HSE06 predicts that the AuAsTe (010) surface [Cm, no. 8] (8.0 Å thin film) has an electron work function of 4.57 eV.
HSE06 gives BaSrGa4Te8 [C222] a computed E_g of 1.25 eV.
r2SCAN gives P substituting for Te (site 3 of 7) in Cd7ZnSeTe7 [Cm] (1 in 21) a substitutional energy of 1.67 eV.
LDA predicts that the BaCu4P2 (110) surface [C2/m, no. 12] (11.4 Å thin film) has an electron work function of 4.51 eV.
LDA gives Cl substituting for O (next to 1 Ta) in Ta2VO6 [C2/m] (1 in 24) (remark: doubtful) a net spin magnetic moment per cell of 12.98 Bohr magnetons.
r2SCAN gives a Nb-on-Ti substitution (NbTi) in alpha-titanium(III) oxide (site fraction 1/16) a lattice constant a of 5.094 Å, a lattice parameter c of 13.88 Å, an avg. dopant–NN distance (6 neighbors) of 2.105 Å and a change in cell volume per atom of 0.827 %.
rVV10 predicts that a neutral Hf vacancy (Vac_{Hf}) (next to 3 S and 3 Se) in Hf2VS3Se3 [P1, no. 1] (vs. pure elements, 36 atoms/cell) has an E_f of 5.40 eV.
r2SCAN+rVV10+SOC predicts that the V3Rh2Pt (110) surface [P4/mmm, no. 123] (7.6 Å thin film) has an electron work function of 4.81 eV.
r2SCAN+rVV10 predicts that a (010)-oriented surface of dimanganese boride (Mn2B) [Fddd, no. 70] (7.1 Å thin film) (remark: doubtful: the cells may be in different spin or electronic states, so their differences needn't come from the stated change) has an electron work function of 4.51 eV.
rVV10 predicts that Hf2TaRu [P4/mmm] has a computed E_g of 0.00 eV.
SCAN gives OsAlO4 [P21/c] (remark: doubtful: it includes the strain energy of another functional's geometry) a formation energy from the elements of -2.01 eV atom⁻¹.
PET-OMat-S (machine-learned potential) gives Sn6PbGeSi4 [C222] a mean atomic volume of 30.1 Å^3/atom.
PBEsol gives neutral Sn on the In site (SnIn) in In3Sn [Pm-3m, no. 221] (32-atom simulation cell) (remark: doubtful) a DOS within ~0.4 eV of E_F of 0.510 states/eV per atom.
SevenNet-l3i5 (machine-learned potential) predicts that the (0001) surface of MnAu3 [P63/mmc] (4.7 Å film) (remark: not the ground state) has a surface energy σ of 0.63 J/m².
HSE06 predicts that the Fe4CoPt2Ni (110) surface [P4mm, no. 99] (7.5 Å thin film) has a computed E_g of 0.00 eV.
MACE-MPA-0 (machine-learned potential) gives CsHgTlCl6 [P312, no. 149] a B_0 of 8 GPa.
r2SCAN predicts that a nanosheet of ordered Sn0.5Ge0.5Te has a lattice constant a of 4.310 Å, a b-axis lattice constant of 4.749 Å and a thickness between the outermost atoms of 2.885 Å.
HSE06 predicts that Ti5In6 [Immm, no. 71] has a DOS within ~0.4 eV of E_F of 0.488 states/eV per atom.
Experiment gives AgCl (Fm-3m) an ionisation energy of 6 eV (photoemission threshold). PBEsol gives a (11-20)-oriented surface of silver chloride (AgCl) [R3m, no. 160] (4.2 Å thin film) an E_vac − E_VBM of 6.07 eV.
r2SCAN gives a neutral Sc vacancy (VSc) in MgSc3O [Pm-3m, no. 221] (40-atom simulation cell) a DOS within ~0.4 eV of E_F of 0.651 states/eV per atom.
HSE06 predicts that a neutral Ca vacancy in Ca2SnBi4 [I4/mmm] (28-atom cell) has a DOS within ~0.4 eV of E_F of 0.425 states/eV per atom.
Experimentally, CoPt3 (Pm-3m) has an ordered moment of 1.64 μB (L1_2 ordered, for Co, bulk, chemically ordered, polarized neutron scattering). HSEsol predicts that CoPt3 [Pm-3m] has a DOS within ~0.4 eV of E_F of 0.549 states/eV per atom, a spin polarisation in the vicinity of the Fermi level of -1.06 % and a largest local spin magnetic moment μ_spin of 2.465 Bohr magnetons.
r2SCAN+SOC gives the neutral Ir self-interstitial (Ir_{i}) in CaTi2Ir2 [I4/mmm, no. 139] (vs. pure elements, 25 atoms/cell) (remark: doubtful: it includes the strain energy of another functional's geometry) an E_f of 0.94 eV.
r2SCAN predicts that the (110) surface of Ti4NbCo5 [P4/mmm] (8.2 Å film) (remark: doubtful) has a magnetic moment per atom of 0.27 μB/atom.
Experiment gives Bi2WO6 (Pca21) a volume of 13.55 Å³/atom (diffraction). PET-OMat-S (machine-learned potential) predicts that bismuth tungstate (Bi2WO6) [Aea2, no. 41] has a mean atomic volume of 14.4 Å^3/atom.
PBEsol gives a (11-20) film of GdCuO2 (about 7 Å thick (on the ordered crystal's own axes), with La for the outermost Gd) a largest local spin magnetic moment μ_spin of 6.817 Bohr magnetons.
HSE06 gives the neutral Al self-interstitial (Al_{i}) in ordered AlAs0.5Sb0.5 [Pm, no. 6] (vs. pure elements, 24 atoms/cell) (remark: doubtful: it includes the strain energy of another functional's geometry) an E_f of 2.92 eV.
optB86b-vdW predicts that a Pb-on-Zr substitution (PbZr) in LaZrN2 [R-3m, no. 166] (site fraction 1/7) has a DOS within ~0.4 eV of E_F of 0.276 states/eV per atom.
r2SCAN+SOC gives the neutral Ga self-interstitial (Ga_{i}) in ordered BaIn2.5Ga1.5 [P-4m2, no. 115] (30-atom simulation cell) a DOS within ~0.4 eV of E_F of 0.293 states/eV per atom.
r2SCAN gives a Rb-on-Ba substitution (RbBa) (site 2 of 2) in nine-layer rhombohedral barium ruthenate (site fraction 1/6) a DOS within ~0.4 eV of E_F of 0.588 states/eV per atom.
Experimentally, Ti2Co (Fd-3m) has a band gap of 0 eV (a metal, no gap). r2SCAN predicts that Ti2Co [I4/mcm, no. 140] has a computed E_g of 0.00 eV.
r2SCAN predicts that neutral In on the Y site (InY) (next to 2 In, 3 Te and 10 Y) in Y10In3Te3 [P-62m, no. 189] (32-atom simulation cell) has a DOS within ~0.4 eV of E_F of 0.685 states/eV per atom.